rutile HfO₂ by GGA-PBEsol → average volume per atom 12.3 Å³/atom; vs experimental value: HfO2 (P21/c): volume = 11.53 Å³/atom (diffraction)
TaNb5P6 in Pmm2 by PET-OMAD-S (machine-learned potential) → average volume per atom 15.5 Å³/atom
Ge₂BiSb₃Te₈ in Cm, at 3 GPa by GGA-PBE → average volume per atom 29.0 Å³/atom
Au₂PbSnO₄ in P3̄m1 by GGA-PBE → average volume per atom 17.7 Å³/atom
BaPbTi₂O₆ in Fm3̄m by GGA-PBEsol → average volume per atom 12.4 Å³/atom
In₂TaNb₃Ge₄Sb₂ in I4mm by SevenNet-l3i5 (machine-learned potential) → average volume per atom 19.4 Å³/atom
PbHgS₂ in R3m, at 3 GPa by r2SCAN+D3(BJ) → average volume per atom 22.5 Å³/atom
gamma-ZrH in P42/mmc by GGA-PBEsol → average volume per atom 12.7 Å³/atom; vs experimental value: volume = 13.01 Å³/atom (diffraction)